DFT results

formula & space group & case & method & result & experiment \\
\hline
Ta$_{9}$W$_{4}$Os$_{3}$Se$_{2}$ & P4mm & - & r²SCAN+rVV10 & magnetic moment per atom 0.00 μB/atom & - \\
Ca$_{3}$GdMg$_{4}$ & Im-3m & - & DFT-PBE & theoretical density 2.57 g cm⁻³; energy above the convex hull of competing phases 3 meV/atom; cohesive energy E$_{c}$ 2.02 eV/atom; total density of states (TDOS) at E$_{F}$ 0.57 per eV per atom & - \\
cesium tribromide & Pnma & - & r²SCAN+rVV10 & ΔE$_{f}$ -1.10 eV/atom & formation enthalpy -432.6 kJ/mol (298.15 K, National Bureau of Standards evaluation of measurements) \\
potassium hexabromoosmate & P2$_{1}$/c & - & a test of r²SCAN+rVV10's magnetic order (no splitting calculated) & average altermagnetic splitting ⟨ΔE⟩ from HSE06 0.000 eV & - \\
antifluorite lithium telluride & - & - & DFT-r2SCAN & theoretical density 3.40 g cm⁻³; energy above the convex hull of competing phases -254 meV/atom; cohesive energy E$_{c}$ 3.00 eV/atom & density 3.39 g/cm³ (fluorite, X-ray), cohesive energy 2.97 eV per atom (heats of formation) \\
OsTeSe & Pmn21 & - & DFT-r2SCAN & ΔE$_{f}$ -0.17 eV/atom & - \\
PtIrF$_{8}$ & P2$_{1}$ & - & DFT-PBE & mean atomic volume 17.5 Å3/atom & - \\
Ag3Rh4O8 & R-3m & - & DFT-r2SCAN & ΔE$_{f}$ -0.71 eV/atom & - \\
CsCl-type rubidium iodide & Pm-3m & - & r²SCAN+rVV10 & theoretical density 4.23 g cm⁻³; cohesive energy E$_{c}$ 2.85 eV/atom & RbI (Fm-3m): cohesive energy 123.6 kcal/mol; RbI (cubic, Fm-3m): density 3.55 g/cm³ (298 K) \\
TiVS2 & P-6m2 & - & DFT-r2SCAN & shear modulus 93 GPa; modulus of elasticity 215 GPa & - \\
CoMo(OH)$_{6}$ & P1 & - & r²SCAN+U+rVV10 & theoretical density 4.20 g cm⁻³; energy above the convex hull of competing phases 53 meV/atom & - \\
Sb2OCl8 & P1 & - & r²SCAN+D4 & magnetic moment per atom 0.00 μB/atom & - \\
Ca$_{4}$Mn$_{3}$O$_{7}$ & R3 & - & r²SCAN+U & largest local moment 4.28 μB; μ$_{0M}$ 0.00 T; energy by which FM order is favored over the best competing order -13.4 meV per magnetic atom & - \\
rhombohedral germanium selenide & - & - & r²SCAN+rVV10 & theoretical density 5.49 g cm⁻³; energy above the convex hull of competing phases 53 meV/atom; cohesive energy E$_{c}$ 3.57 eV/atom & GeSe (Pnma): cohesive energy 642 kJ/mol (heats of formation); GeSe (orthorhombic, Pnma): density 5.6 g/cm³ (298 K) \\
Tl$_{2}$Mg$_{3}$Se$_{4}$ & Ibam & - & r²SCAN+rVV10 & ΔE$_{f}$ -1.05 eV/atom & - \\
ZrO2 & Imma & - & DFT-PBE & theoretical density 2.84 g cm⁻³; energy above the convex hull of competing phases 141 meV/atom; cohesive energy E$_{c}$ 7.43 eV/atom & ZrO2 (monoclinic, P21/c): density 5.7 g/cm³ (given as specific gravity), cohesive energy 7.63 eV per atom (atomization enthalpy at 298 K, thermochemical cycle) \\
BaMg$_{2}$As$_{2}$ & I4/mmm & element: Ba & PET-MAD, harmonic (on a structure that the potential relaxed and DFT didn't) & wavenumber of the lowest-lying q = 0 optical phonon computed with an ML potential (negative for an unstable mode) 50 1/cm; highest Γ-point phonon frequency without LO-TO splitting (machine-learning potential) 311 1/cm; minimum phonon frequency over cell-doubling q-points with a machine-learned interatomic potential (negative values denote imaginary frequencies) 31 1/cm; imaginary soft-mode frequency from an ML potential (most negative value, 0 if none) 0 1/cm; highest phonon wavenumber calculated with a machine-learning force field 361 1/cm; first moment of the normalised phonon DOS from a machine-learned potential 167 1/cm & - \\
RbK5O3 & P4/nmm & - & DFT-HSE06 & calculated direct band gap 3.12 eV & - \\
SbAsP$_{2}$Se$_{6}$ & P1 & treated as non-magnetic & vdW-DF-cx & mean atomic volume 24.9 Å3/atom & - \\
Na$_{2}$BeGeO$_{4}$ & Pc & - & DFT-r2SCAN & magnetic moment per atom 0.00 μB/atom & - \\
Na$_{5}$Co$_{2}$F$_{12}$ & P1 & - & r²SCAN+U & mean atomic volume 12.4 Å3/atom & - \\
2H-AuAlO$_{2}$ & - & - & HSE06+D3 & calculated E$_{g}$ 1.93 eV & - \\
KNiAsO4 & R-3 & - & r²SCAN+U & largest local moment 1.71 μB; μ$_{0M}$ 0.00 T; energy by which FM order is favored over the best competing order -5 meV per magnetic atom & ordered moment 1.8 μB (for Ni, neutron powder diffraction) \\
U$_{5}$Co$_{6}$B$_{2}$ & P6/mmm & - & DFT-r2SCAN & ΔE$_{f}$ -0.14 eV/atom & - \\
BaPO$_{3}$ & P2$_{1}$/c & - & DFT-PBE & ΔE$_{f}$ -2.66 eV/atom & - \\
LuOBr & P4/nmm & - & rev-vdW-DF2 & theoretical density 7.60 g cm⁻³; energy above the convex hull of competing phases 21 meV/atom & - \\
K2Cu3PSe & R3m & - & DFT-HSE06 & ΔE$_{f}$ -0.52 eV/atom & - \\
NbIr & Pnma & - & DFT-r2SCAN & ΔE$_{f}$ -0.56 eV/atom & - \\
Li2CaGeO4 & I-42m & - & DFT-r2SCAN & mean atomic volume 10.8 Å3/atom & volume 10.89 Å³/atom (diffraction) \\
RbMn2AlO6 & P-31m & - & r²SCAN+rVV10 & shear modulus 38 GPa; modulus of elasticity 97 GPa & - \\
MnCuAl$_{5}$ & Cmc2$_{1}$ & - & DFT-r2SCAN & mean atomic volume 14.7 Å3/atom & - \\
Mn$_{5}$Fe$_{2}$S$_{8}$ & I-4m2 & - & DFT-r2SCAN & ΔE$_{f}$ -0.90 eV/atom & - \\